DFT results

In the lab, unstrained SrTiO3 (Pm-3m) shows a shear modulus of 112.8 GPa (pulse-echo ultrasonics at ambient conditions) and a Young's modulus of 267 GPa. In the lab, unstrained SrTiO3 (cubic perovskite, Pm-3m) shows a C12 of 104 GPa (resonant ultrasound spectroscopy). In the lab, unstrained SrTiO3 (cubic, Pm-3m) shows a C11 of 318.1 GPa (single crystal) and a C44 of 127 GPa. At the RPBE level, strontium titanate (space group No. 221) (lattice parameters set to SrMnO<sub>3</sub> values) shows a Hill-averaged shear modulus G<sub>H</sub> of 127.7 GPa, a Hill-averaged Young's modulus of 318.3 GPa, an elastic constant C<sub>11</sub> of 383.8 GPa, an elastic constant C<sub>12</sub> of 121.5 GPa and an elastic constant C<sub>44</sub> of 125.5 GPa.

When GaSb (cubic, F-43m) is measured, the Young's modulus is 76 GPa (298 K). When GaSb (phase not stated) is measured, the shear modulus is 34.2 GPa (isotropic average). At the PBE level, wurtzite gallium antimonide (remark: doubtful) shows a Hill-averaged shear modulus G<sub>H</sub> of 27.83 GPa, a Hill-averaged Young's modulus of 69.17 GPa, an elastic constant C<sub>11</sub> of 84.45 GPa, an elastic constant C<sub>12</sub> of 30.89 GPa, an elastic constant C<sub>13</sub> of 17.67 GPa and an elastic constant C<sub>33</sub> of 101.8 GPa.

According to GFN1-xTB (tight binding), HfSi4C5 (space group P3m1) has a Hill-averaged shear modulus G<sub>H</sub> of 45.05 GPa, a Hill-averaged Young's modulus of 124.2 GPa, an elastic constant C<sub>11</sub> of 330.9 GPa, an elastic constant C<sub>12</sub> of 105.8 GPa and an elastic constant C<sub>13</sub> of 79.68 GPa.

At the PET-OMat-S (machine-learned potential) level, Cd<sub>6</sub>STe<sub>5</sub> (space group No. 8) shows a Hill-averaged shear modulus G<sub>H</sub> of 13.37 GPa and a Hill-averaged Young's modulus of 35.77 GPa.

At the MACE-MPA-0 (machine-learned potential) level, BaPbSn<sub>2</sub>O<sub>6</sub> (space group No. 123) shows a Hill-averaged shear modulus G<sub>H</sub> of 79.01 GPa, a Hill-averaged Young's modulus of 198.8 GPa, an elastic constant C<sub>11</sub> of 241.8 GPa, an elastic constant C<sub>12</sub> of 85.86 GPa, an elastic constant C<sub>13</sub> of 82.47 GPa and an elastic constant C<sub>33</sub> of 248.3 GPa.

At the MACE-MPA-0 (machine-learned potential) level, Ba<sub>2</sub>PbTiO<sub>6</sub> (space group No. 123) shows a Hill-averaged shear modulus G<sub>H</sub> of 69.62 GPa, a Hill-averaged Young's modulus of 175.7 GPa, an elastic constant C<sub>11</sub> of 218.3 GPa, an elastic constant C<sub>12</sub> of 74.50 GPa, an elastic constant C<sub>13</sub> of 74.49 GPa and an elastic constant C<sub>33</sub> of 225.0 GPa.

According to PET-OMat-S (machine-learned potential), Nb<sub>3</sub>TiN<sub>4</sub> (space group No. 187) has a Hill-averaged shear modulus G<sub>H</sub> of 196.7 GPa, a Hill-averaged Young's modulus of 483.6 GPa, an elastic constant C<sub>11</sub> of 549.3 GPa, an elastic constant C<sub>12</sub> of 167.4 GPa, an elastic constant C<sub>13</sub> of 136.3 GPa and an elastic constant C<sub>33</sub> of 710.4 GPa.

At the MACE-MPA-0 (machine-learned potential) level, Ag5CuGe2 (space group Pmm2) shows a Hill-averaged shear modulus G<sub>H</sub> of 15.30 GPa, a Hill-averaged Young's modulus of 43.11 GPa, a Hill-averaged Poisson ratio of 0.408, a polycrystalline longitudinal elastic wave velocity v<sub>l</sub> of 3.304 km/s, a v<sub>t</sub> (polycrystal) of 1.300 km/s and an elastic Debye temperature θ<sub>D</sub> of 170.1 K.

According to PET-OMAD-S (machine-learned potential), IrRhCu6 (space group P-6m2) has a Hill-averaged shear modulus G<sub>H</sub> of 46.73 GPa, a Hill-averaged Young's modulus of 129.6 GPa, an elastic constant C<sub>11</sub> of 262.2 GPa, an elastic constant C<sub>12</sub> of 193.8 GPa, an elastic constant C<sub>13</sub> of 120.6 GPa and an elastic constant C<sub>33</sub> of 325.8 GPa.

According to MACE-MPA-0 (machine-learned potential), NiAuSn<sub>8</sub> (space group No. 21) has a Hill-averaged shear modulus G<sub>H</sub> of 13.43 GPa, a Hill-averaged Young's modulus of 37.17 GPa, a Hill-averaged Poisson ratio of 0.384, a polycrystalline longitudinal elastic wave velocity v<sub>l</sub> of 2.970 km/s, a v<sub>t</sub> (polycrystal) of 1.288 km/s and an elastic Debye temperature θ<sub>D</sub> of 148.7 K.

According to MACE-MPA-0 (machine-learned potential), CaCNP (space group No. 160) has a Hill-averaged shear modulus G<sub>H</sub> of 6.72 GPa, a Hill-averaged Young's modulus of 19.14 GPa, an elastic constant C<sub>11</sub> of 50.92 GPa, an elastic constant C<sub>12</sub> of 25.80 GPa, an elastic constant C<sub>13</sub> of 39.42 GPa and an elastic constant C<sub>33</sub> of 99.85 GPa.

When Mo (Im-3m) is measured, the shear modulus is 122 GPa (bcc), the Young's modulus is 331 GPa (298 K), the C12 is 163 GPa (body-centered cubic, quoted earlier experiment), the C44 is 109 GPa (single crystal, 293 K), the Poisson's ratio is 0.3 (bcc, polycrystal, from sound speeds) and the longitudinal speed of sound is 6.25 km/s (polycrystal, 295 K). According to PBEsol, Mo (space group Im-3m) (remark: doubtful) has a Hill-averaged shear modulus G<sub>H</sub> of 126.9 GPa, a Hill-averaged Young's modulus of 330.9 GPa, an elastic constant C<sub>12</sub> of 173.0 GPa, an elastic constant C<sub>44</sub> of 107.9 GPa, a Hill-averaged Poisson ratio of 0.304 and a polycrystalline longitudinal elastic wave velocity v<sub>l</sub> of 6.585 km/s.